DFT results

Calculations on rhombohedral Ni₄AgCuSn₂ (space group R3̄m) with revPBE yield a mean atomic volume of 14.6 Å³/atom.

Calculations on hexagonal Cu₃Ge (space group P6̄m2) (+0.75% biaxial strain in the (0001) plane) with PET-OMat-S (machine-learned potential) yield a mean atomic volume of 13.5 Å³/atom.

With r2SCAN meta-GGA, we obtain for monoclinic Sr₂HfPbO₆ (space group C2/m) a ρ of 7.700 g/cc, a nearest-neighbor distance averaged over all atoms of 2.162 Å, a cell length a of 10.10 Å, a b of 5.851 Å, a unit cell dimension c of 5.883 Å and a β (conventional cell) of 125.4 degrees.

Calculations on rock-salt NaF (space group Fm3̄m) (+3% shear strain between [001] and [110]) with MACE-MPA-0 (machine-learned potential) yield an energy difference ΔE with respect to the unstrained lattice of 1.032 meV per atom and a shear component of the stress tensor of 0.819 GPa.

Calculations on monoclinic ordered W₀.₂₅Mo₀.₇₅ (space group P2/m) with PET-OMat-S (machine-learned potential) yield a G_VRH of 120.5 GPa, a Young's modulus (Voigt–Reuss–Hill average) of 313.0 GPa, a polycrystalline Poisson's ratio ν (Hill average) of 0.299, a longitudinal sound speed in the polycrystalline material of 5.838 km s⁻¹, a transverse sound velocity v_t of the polycrystalline aggregate of 3.126 km s⁻¹ and an elastic Debye temperature θ_D of 413.5 K.

Calculations on cubic Cs₂HgS (space group Fm3̄m) with r2SCAN meta-GGA yield a bulk modulus B_0 of 17 GPa.

With DFT (PBE), we obtain for Mg2CuO3 (space group Immm) a mean atomic volume of 9.6 Å³/atom.

Calculations on trigonal Fe₃PdPtNi (space group P3m1) with EAM (force field) yield a softest optical mode frequency at q = 0 (negative if unstable) of 118.1 cm-1.

Calculations on trigonal ScBN₂ (space group P3m1) (on the lattice of AlBN2) with r2SCAN meta-GGA yield an electron effective mass of 1.86 m0.

With PBE+U, we obtain for orthorhombic CsTlVF₆ (space group Imma) a maximum atom-resolved spin moment of 1.040 μ_B.

Calculations on tetragonal Pb₃SnNb₂O₉ (space group P4/mmm) with MACE-MPA-0 (machine-learned potential) yield a mean atomic volume of 14.0 Å³/atom.

With PET-OMAD-S (machine-learned potential), we obtain for hexagonal Mg₂PtHg (space group P6₃/mmc) a G_VRH of 15.41 GPa, a Young's modulus (Voigt–Reuss–Hill average) of 43.61 GPa, a C11 of 132.8 GPa, a C12 of 122.9 GPa, a C13 of 32.87 GPa and a C33 of 144.1 GPa.

Calculations on EuGeN2 (space group P3m1) (+1% biaxial strain in the (0001) plane) with DFT (PBEsol) yield a net spin moment of 1.67 Bohr magnetons per atom.

Calculations on trigonal B₂AsSb (space group P3m1) (-2.4% biaxial strain in the (0001) plane) with HSE06@PBE yield a theoretical minimum direct band gap of 2.216 eV.

With r2SCAN meta-GGA, we obtain for tetragonal Ba₃HfTi₂O₉ (space group P4/mmm) an electron effective mass of 0.71 m0.

Calculations on monoclinic ordered Ge₀.₁₈₇₅Si₀.₈₁₂₅ (space group Cm) (-1.6% biaxial strain in the (001) plane) with GFN1-xTB (tight binding) yield a direction-averaged hole mass m_h (harmonic mean) of 0.275 m0, an energy difference ΔE with respect to the unstrained lattice of 5.393 meV per atom and a mean biaxial stress (tension positive) of -2.441 GPa.

Calculations on monoclinic ordered Sn₀.₅Si₁.₅GeC (space group Pm) (at 20 GPa) with MS2 yield a theoretical bandgap energy of 0.00 eV.

Calculations on rhombohedral VCl₃ (space group R3̄) (at 6 GPa) with rSCAN yield a net spin moment of 0.50 Bohr magnetons per atom.

With r2SCAN meta-GGA, we obtain for orthorhombic MnCoB₂ (space group Pmn2₁) (+1% uniaxial strain along [100]) a density of electronic states g(E) within roughly 0.2 eV on either side of the Fermi level of 0.330 states/eV per atom, a degree of spin polarisation around E_F of -47.03 % and a maximum atom-resolved spin moment of 2.379 μ_B.

With PET-OMAD-S+D3(BJ) (machine-learned potential), we obtain for orthorhombic ordered W₀.₂₅Mo₀.₇₅S₁.₅Te₀.₅ (space group Imm2) (+1.5% biaxial strain in the (010) plane) an energy difference ΔE with respect to the unstrained lattice of 6.559 meV per atom and a mean biaxial stress (tension positive) of 3.678 GPa.

Calculations on monoclinic Mn₄CdO₈ (space group C2/m) with MACE-MPA-0 (machine-learned potential) yield a mean atomic volume of 13.2 Å³/atom.

Calculations on monoclinic Hf₃Nb₃C₂N₄ (space group C2/m) with DFT (PBEsol) yield a density of electronic states g(E) within roughly 0.4 eV on either side of the Fermi level of 0.338 states/eV per atom.

Calculations on HfTiN2 (space group Pmmn) (+1.5% biaxial strain in the (001) plane) with r2SCAN meta-GGA yield a density of electronic states g(E) within roughly 0.2 eV on either side of the Fermi level of 0.373 states/eV per atom.

Calculations on Si-XII with Tersoff (force field) (remark: without LO-TO splitting) yield a highest phonon wavenumber at q = 0 (without LO–TO splitting) of 517 cm-1. As measured, Si (diamond cubic, Fd-3m) has a highest zone-centre phonon of 520 cm⁻¹ (single crystal, micro-Raman).

With DFT (PBE), we obtain for orthorhombic ZrNbGe₂ (space group Immm) a density of electronic states g(E) within roughly 0.4 eV on either side of the Fermi level of 0.464 states/eV per atom.

Calculations on rhombohedral Be₃ZnS₂Se₂ (space group R3m) with DFT (PBEsol) yield a direction-averaged hole mass m_h (harmonic mean) of 0.426 m0.

With SevenNet-0 (machine-learned potential), we obtain for monoclinic TaWMo₂P₄ (space group Cm) (-2% biaxial strain in the (100) plane) an energy difference ΔE with respect to the unstrained lattice of 13.42 meV per atom and a mean biaxial stress (tension positive) of -7.239 GPa.

Calculations on L12 PdCu3 (space group Pm-3m) (+2% biaxial strain in the (111) plane) with r2SCAN meta-GGA (remark: without LO-TO splitting) yield a highest phonon wavenumber at q = 0 (without LO–TO splitting) of 240 cm-1.

Calculations on a 2D form of MoReS₂Se₂ (+1.5% biaxial strain in its plane) with r2SCAN meta-GGA yield a density of electronic states g(E) within roughly 0.2 eV on either side of the Fermi level of 0.496 states/eV per atom.

Calculations on trigonal ordered In₀.₅Ga₀.₅N (space group P3m1) with DFT (PBEsol) yield a G_VRH of 70.45 GPa, a Young's modulus (Voigt–Reuss–Hill average) of 183.5 GPa, a C11 of 249.8 GPa, a C12 of 106.6 GPa and a C13 of 93.84 GPa.

With MACE-MPA-0 (machine-learned potential), we obtain for trigonal ordered CdS₀.₂₅Se₀.₂₅Te₀.₅ (space group P3m1) a G_VRH of 13.18 GPa, a Young's modulus (Voigt–Reuss–Hill average) of 35.43 GPa, a C11 of 55.64 GPa, a C12 of 30.84 GPa, a C13 of 24.64 GPa and a C33 of 68.97 GPa.

Calculations on cubic TiMoSi (space group F4̄3m) with r2SCAN meta-GGA yield a mean atomic volume of 17.6 Å³/atom.